With hybrid DFT (HSE06), we obtain for Ba2Ca2As2O (#139) a theoretical band-gap energy of 1.14 eV.
With evGW@r2SCAN, we obtain for In2Al3GaAs4P2 (#8) (under 1 GPa) a theoretical band-gap energy of 1.63 eV.
Calculations on SrIn2P2 (#166) with DFT (PBEsol) yield a theoretical band-gap energy of 0.22 eV.
With hybrid DFT (HSE06), we obtain for AuSn (#10) a theoretical band-gap energy of 0.00 eV. When AuSn (B8_1, P63/mmc) is measured, the band gap is 0 eV (a metal, no gap).
Calculations on SrMg5As4 (#164) (keeping the SrMg5P4 lattice) with r2SCAN0 yield a theoretical band-gap energy of 2.53 eV.
Calculations on TaSi (#71) with hybrid DFT (HSE06) yield a theoretical band-gap energy of 0.00 eV.
With rVV10+SOC, we obtain for VSeCl (#12) a theoretical band-gap energy of 0.00 eV.
Calculations on InAl3Bi4 (Cm) (on the lattice of InAl3Sb4) with hybrid DFT (HSE06) yield a theoretical band-gap energy of 0.37 eV.
Calculations on K4SiCN4 (#12) with DD-r2SCANH yield a theoretical band-gap energy of 3.99 eV.
With hybrid DFT (HSE06), we obtain for Cs2NbO3F (I4mm) (on the lattice of Rb2NbO3F) a theoretical band-gap energy of 3.01 eV.
With hybrid DFT (HSE06), we obtain for RbPS3 (#71) a theoretical band-gap energy of 2.73 eV.
With hybrid DFT (HSE06), we obtain for Pd3Cu2Ge (#65) a theoretical band-gap energy of 0.00 eV.
With hybrid DFT (HSE06), we obtain for HgZn5S3Se3 (#156) a theoretical band-gap energy of 1.85 eV.
With HSE12s, we obtain for ScHfZr2 (#65) a theoretical band-gap energy of 0.00 eV.
Calculations on MoP (P-6m2) (-3% biaxial strain in the (11-20) plane) with PBEsol+DMFT yield a theoretical band-gap energy of 0.00 eV. As measured, unstrained MoP (P-6m2) has a band gap of 0 eV (a metal, no gap).
Calculations on ordered Cs0.5K0.5Br0.5I0.5 (#160) (+2% [0001] uniaxial strain) with hybrid DFT (HSE06) yield a theoretical band-gap energy of 4.72 eV.